livingstonite (HgSb$_{4}$S$_{8}$) was studied in r2SCAN+rVV10, where its atomisation energy per atom equals 3.10 eV per atom.
Within RPBE, CdSnP$_{2}$ chalcopyrite is found to have a unit cell dimension a of 6.045 Å and a unit-cell parameter c of 11.828 Å. In experiments on it, a = 5.9, c = 11.52 Å.
Na$_{2}$Ga$_{2}$GeS$_{6}$ (Fdd2, orthorhombic) was studied in r2SCAN-L, where its volume per atom equals 23.6 Å³/atom. In the lab, it shows a volume of 23.31 Å³/atom (293 K, diffraction).
Within HSE06+D3, Bi$_{12}$GeO$_{20}$ (I23, cubic) is found to have a C33 of 145 GPa, a C44 of 29.9 GPa and a C66 of 29.9 GPa. Experimentally, it has a C44 of 25 GPa (single crystal).
tetragonal LaOCl was studied in MS2, where its unit cell dimension a equals 4.099 Å and its unit-cell parameter c equals 6.902 Å. When it is measured, a = 4.119, c = 6.883 Å.
Within BLYP, cotunnite-type ThS$_{2}$ is found to have an E$_{form}$ of -2.06 eV per atom. Experiment gives ThS2 (Pnma) a formation enthalpy of -626.3 kJ/mol (298 K).
Within HSE06 hybrid DFT, YAG (Y3Al5O12) (Ia-3d) (on the r2SCAN structure) (remark: on the structure from r²SCAN) is found to have a high-frequency dielectric constant of 3.30. Experimentally, it has an electronic permittivity of 3.5 (garnet).
blue vitriol (CuSO$_{4}$·5H$_{2}$O) was studied in LAK, where its Cu spin moment equals 0.80 μB.
Within vdW-DF3-opt2, ceria (CeO$_{2}$) is found to have a computed E$_{g}$ of 1.87 eV. Experimentally, CeO2 (Fm-3m) has a band gap of 3.2 eV (bulk).
spinel ZnCo$_{2}$O$_{4}$ was studied in rVV10 (remark: without LO-TO splitting), where its maximum zone-center phonon frequency (no LO-TO splitting) equals 671 cm^-1. As measured, ZnCo2O4 (Fd-3m) has a highest zone-centre phonon of 717.8 cm⁻¹ (film, resonance Raman).
zircon (ZrSiO$_{4}$) was studied in HSE06+D3, where its high-frequency dielectric constant equals 3.68. Experiment gives it an electronic permittivity of 3.84 (zircon, at optical frequencies, approximate).
Within DFT (PBEsol), A15 Nb$_{3}$Sn is found to have a unit cell dimension a of 5.257 Å. When it is measured, a = 5.29 Å.
NbPt3 (P21/m) was studied in HSEsol, where its unit cell dimension a equals 4.845 Å, its b lattice parameter equals 5.510 Å, its unit-cell parameter c equals 9.242 Å and its unit cell parameter beta equals 100.75 deg. As measured, it has b = 5.537 Å (on the paper's own axes).
SrO$_{2}$ (I4/mmm, tetragonal) was studied in DFT (PBE), where its unit cell dimension a equals 3.563 Å and its unit-cell parameter c equals 6.819 Å. Measurements on SrO2 (I4/mmm) find a = 5.03 Å (CaC2 type, larger face-centred tetragonal cell).
Within HSEsol, Na$_{2}$Zn$_{3}$(SeO$_{3}$)$_{4}$ (C2/c, monoclinic) is found to have a unit cell dimension a of 12.191 Å, a b lattice parameter of 6.642 Å, a unit-cell parameter c of 14.530 Å and a unit cell parameter beta of 90.21 deg.
Ag was studied in revTPSS, where its incompressibility equals 124 GPa. In experiments on it, the bulk modulus is 103.6 GPa (fcc, 298 K).
Within MS2, cubic Laves phase LaAl$_{2}$ (Fd-3m, cubic) is found to have an isotropic modulus of rigidity of 48.3 GPa, an isotropic Young's modulus of 118 GPa, a ν$_{iso}$ of 0.226, a C11 of 150 GPa, a C12 of 33.0 GPa and a C13 of 33.0 GPa. When it is measured, the C11 is 144 GPa.
cubic BaSnO$_{3}$ was studied in PBE0, where its computed minimum direct energy gap equals 3.77 eV. In the lab, it shows a smallest direct gap of 3.5 eV (cubic perovskite, approximate).
LiI (Fm-3m) was studied in r2SCAN+D3 (remark: of the electrons alone, at long wavelengths), where its refractive index equals 1.97 and its refractive index anisotropy (Δn) equals 0.000. Measurements on it find a refractive index of 1.96 (298 K, Eu-activated).
Ca$_{4}$GdO(BO$_{3}$)$_{3}$ (Cm, monoclinic) was studied in PBE+D3, where its total (electronic + ionic) dielectric constant equals 11.3. In the lab, Ca4GdO(BO3)3 (Cm) shows a static permittivity of 14 (along b, free permittivity ε22).
Within LAK, chalcopyrite CuGaTe$_{2}$ is found to have an E$_{form}$ of -0.38 eV per atom. Experimentally, it has a formation enthalpy of -168.2 kJ/mol.
Within DFT (PBEsol), SnGeS$_{3}$ (P2$_{1}$/c, monoclinic) is found to have an E$_{form}$ of -0.40 eV per atom.
rock-salt VO (Fm-3m, cubic) was studied in RPBE, where its volume per atom equals 9.9 Å³/atom. In the lab, VO (Fm-3m) shows a volume of 8.74 Å³/atom (diffraction).
Within r2SCAN+D4, K$_{2}$CuNbS$_{4}$ (Fddd, orthorhombic) is found to have a unit cell dimension a of 5.531 Å, a b lattice parameter of 13.062 Å and a unit-cell parameter c of 22.984 Å. When it is measured, a = 5.585, b = 13.132, c = 23.126 Å (diffraction, on the paper's own axes).
Within r2SCAN+D3, Pt is found to have a longitudinal sound velocity of 4.09 km/s, a transverse elastic wave velocity of 1.61 km/s and a θ$_{D}$ of 219 K. As measured, it has a longitudinal speed of sound of 3.96 km/s (298 K), a transverse speed of sound of 1.67 km/s (298 K) and a Debye temperature of 230 K (fcc).
Within r2SCAN0, Al is found to have a volume per atom of 15.8 Å³/atom. When Al (Fm-3m) is measured, the volume is 16.41 Å³/atom (diffraction).
zinc-blende AlP (F-43m, cubic) was studied in rVV10 (remark: without LO-TO splitting), where its maximum zone-center phonon frequency (no LO-TO splitting) equals 423 cm^-1. As measured, it has a zone-centre TO phonon of 54.6 meV (300 K).
alpha-quartz-type GaAsO4 (P3121) was studied in r2SCAN+D3, where its C33 equals 105 GPa, its C44 equals 28.0 GPa and its C66 equals 16.2 GPa. As measured, GaAsO4 (P3121) has a C33 of 103.5 GPa (single crystal, Brillouin spectroscopy), a C44 of 30.7 GPa (single crystal, Brillouin spectroscopy) and a C66 of 19.12 GPa (single crystal, Brillouin spectroscopy).
Within r2SCAN meta-GGA, B1 ZrC is found to have a volume per atom of 13.1 Å³/atom. As measured, it has a volume of 12.98 Å³/atom (298 K, diffraction).
Within r2SCAN+rVV10, YTe3 (Cmcm) is found to have an E$_{form}$ of -1.08 eV per atom.
Within DFT (PBEsol), orthorhombic perovskite NdScO$_{3}$ (remark: 4f levels left out) is found to have a computed minimum direct energy gap of 4.38 eV. In experiments on NdScO3 (Pnma), the band gap is 5.52 eV (film, ellipsometry).
AuBe5-type ZrNi$_{5}$ (F-43m, cubic) was studied in BLYP, where its net spin moment equals 0.10 μB/atom.